DFT results

Ti₄ZnC₂S (P6̄m2, hexagonal) | DFT (PBEsol) | calculated energy gap 0.0 eV
Sn₆STe₅ (P3̄m1, trigonal), under biaxial strain of -4.5% in the (101̄0) plane | r²SCAN+SOC | calculated energy gap 0.0 eV
defect stannite ZnGa2Se4 (I-42m) | LC-ωPBE | calculated energy gap 6.6 eV [measured: band gap = 2.44 eV (defective stannite, single crystal, 0 K, temperature-dependent optical absorption)]
Ba₂AuCu₂ (R3̄m, rhombohedral) | hybrid DFT (HSE06) | calculated energy gap 0.0 eV
Ca₃PtO₄ (I4/mmm, tetragonal) | RS-DDH | calculated energy gap 3.8 eV
NaInTiF₆ (P312, trigonal) | HISS | calculated energy gap 4.5 eV
ordered Mg₀.₂Cd₀.₂Zn₀.₆Te (R3m, rhombohedral) | hybrid DFT (HSE06) | calculated energy gap 1.9 eV
MgZn2Sn2Se5 (R3m) | DFT (r2SCAN) | calculated energy gap 0.0 eV
LaPtGe₃ (I4mm, tetragonal) | hybrid DFT (HSE06) | calculated energy gap 0.0 eV
KTlSeS (Ima2, orthorhombic) | DFT (r2SCAN) | calculated energy gap 1.6 eV
carbon disulphide (CS₂) (R3̄c, rhombohedral), pressure: 4 GPa | MN12-L | calculated energy gap 2.5 eV
Ga₈N₅P₃ (P3m1, trigonal) | hybrid DFT (HSE06) | calculated energy gap 0.0 eV